Computed values

InGaAlSb3 [Imm2] by PBE+D3 (remark: doubtful: it includes the strain energy of another functional's geometry) => formation enthalpy -0.1 eV/atom
BiAlO3 [I4/mcm] by DFT (PBE) => mean atomic volume 11 Å³ per atom
CaSbSe3 [R-3] by PBE+D3(BJ) => mean atomic volume 29 Å³ per atom
SnSiO4 [Cmmm], +1.5% biaxial strain in the (001) plane, other dimensions held by DFT (PBEsol) => lowest zone-center optical phonon frequency (negative if imaginary) 150.8 cm-1, mean electronic dielectric constant ε_∞ 4.202
HfTi2VO8 [Pm], +0.8% uniaxial strain along [100] by HSEsol => net magnetization 0.1 Bohr magnetons per atom
LaSi2NbO8 [I-4m2] by TASK (remark: doubtful) => effective mass of electrons 6.07 m₀
Al3GaN4 [C2/m], at 6 GPa by DFT (PBE) => calculated bandgap energy 3.1 eV; vs measured: Al0.75Ga0.25N (alloy, wurtzite, P63mc): band gap 5.25 eV (film, 300 K, deep-UV photoluminescence)
W3NbSi8 [C2/m] by DFT (PBEsol) => DOS near E_F (about ±0.4 eV) 0.223 states/eV per atom
GaAl6PAs6 [Imm2] by DFT (PBE) => lattice constant a 4.036 Å, lattice parameter b 4.036 Å, lattice parameter c 39.84 Å, density 3.645 g/cm3, mean nearest-neighbour distance 2.464 Å
TiMo2 [Fmmm], -1% uniaxial strain along [010] by EAM (force field) => mean atomic volume 16 Å³ per atom
antifluorite magnesium stannide, at 4 GPa by DFT (PBEsol) => mean atomic volume 24 Å³ per atom; vs measured: Mg2Sn (Fm-3m) at ambient pressure: volume 25.73 Å³/atom (diffraction)
PbCdSe2 [R3m] by DFT (PBEsol) => lattice constant a 4.338 Å, lattice parameter c 24.26 Å, density 6.018 g/cm3, mean nearest-neighbour distance 2.710 Å
In3GaAl2P6 [P3m1] by DFT (PBEsol) => formation enthalpy -0.3 eV/atom
CdZnTe2 [P3m1], -3% uniaxial strain along [11-20] by r2SCAN meta-GGA => effective mass of electrons 0.10 m₀
MnCoPd6 [P4/mmm] by LDA (VWN) => net magnetization 0.9 Bohr magnetons per atom
SnGe3Se2Te2 [Pm], -2% biaxial strain in the (001) plane by DFT-LDA => E_strained − E_unstrained 8.198 meV atom⁻¹, mean in-plane stress σ_∥ (positive = tensile) -2.734 GPa
Pb2Ge5Si5 [P3m1], +1.6% biaxial strain in the (0001) plane, other dimensions held by LAK => DOS near E_F (about ±0.4 eV) 0.051 states/eV per atom
NbS2Cl2, 2D slab by DFT-LDA => valence band maximum below the vacuum level 5.9 eV
TaVO5 [Pm] by rSCAN (remark: doubtful: it includes the strain energy of another functional's geometry) => formation enthalpy -2.7 eV/atom
RbKCoF4 [P-1] by PBE+U => mean atomic volume 17 Å³ per atom
MnCoGa2 [I4/mmm], -2.25% uniaxial strain along [001] by DFT (PBE) => DOS near E_F (about ±0.4 eV) 0.692 states/eV per atom, maximum atom-resolved spin moment 2.615 Bohr magnetons
Li2MoNi3O8 [P63mc] by PBE+U => maximum atom-resolved spin moment 1.510 Bohr magnetons
Cu2CdZrSe4 [I-42m] by DFT (PBEsol) (remark: doubtful) => hole eff. mass (directional harmonic avg.) 1.232 m₀
NaCuHgTe2 [P-4m2] by PET-OMat-S (machine-learned potential) => C11 51.58 GPa, C12 19.75 GPa, C13 25.32 GPa, C33 50.98 GPa, C44 -28.54 GPa
RbNaH2O2 [Pm], +3% biaxial strain in the (001) plane by SevenNet-0 (machine-learned potential) => E_strained − E_unstrained 3.737 meV atom⁻¹, mean in-plane stress σ_∥ (positive = tensile) 1.107 GPa
GaAl2BN4 [Cm] by DFT (PBE) => formation enthalpy -0.9 eV/atom
Co2Pt2PdNi [C2/m], +1% biaxial strain in the (001) plane by DFT (PBE) => largest Pt–ligand distance in the first coordination shell 2.704 Å, perpendicular strain ε_⊥ along the (001) normal -0.896 %
Sn3GeSi2N8 [Pm], +3% biaxial strain in the (001) plane by DFT (PBEsol) (remark: doubtful) => hole eff. mass (directional harmonic avg.) 1.462 m₀
NiAl5 [R-3c] by EAM (force field) => lowest zone-center optical phonon frequency (negative if imaginary) 93.34 cm-1
Sm2CoGa8 [P4/mmm] by DFT (PBE) => mean atomic volume 19 Å³ per atom
iron(II) bromide, 2D slab by DFT-LDA => WF 5.4 eV
SnO, sheet by DFT (PBE) => EA 2.3 eV